- GaSi4P (space group P3m1): r²SCAN+rVV10 atomic volume 20.1 Å^3/atom
- CsCd(NO2)3 (space group R3): PBE atomic volume 15.9 Å^3/atom [observed: volume 14.77 Å³/atom (diffraction)]
- TaSeBr (space group P-1): r2SCAN atomic volume 25.4 Å^3/atom
- yttrium titanium oxysulfide (space group I4/mmm): r2SCAN atomic volume 14.8 Å^3/atom
- Mo2WRbS3 (space group P21/m): r²SCAN+rVV10 atomic volume 21.9 Å^3/atom
- HgK2As2 (space group Pbcn): r2SCAN atomic volume 36.8 Å^3/atom
- MnVB4 (space group P6/mmm): r2SCAN atomic volume 7.8 Å^3/atom
- NbCoBr6 (space group C2): r²SCAN+U+rVV10 atomic volume 28.5 Å^3/atom
- Pd3SrO4 (space group Pm-3n): r2SCAN atomic volume 12.5 Å^3/atom [observed: volume 12.36 Å³/atom (diffraction)]
- Ga2BaGeTe6 (space group P1): r²SCAN+rVV10 atomic volume 33.5 Å^3/atom
- double perovskite Ca2FeOsO6 (space group P21/c): r2SCAN atomic volume 11.3 Å^3/atom
- NbVOBr5 (space group P1): r²SCAN+rVV10 atomic volume 26.9 Å^3/atom